Benchmark for C3H4N8O4 (P-1)

### Volume
| source | value | notes |
|---|---|---|
| r2SCAN+rVV10 | 10.26 Å³/atom | calculated |
| expt. | 10.85 Å³/atom | 293 K, diffraction |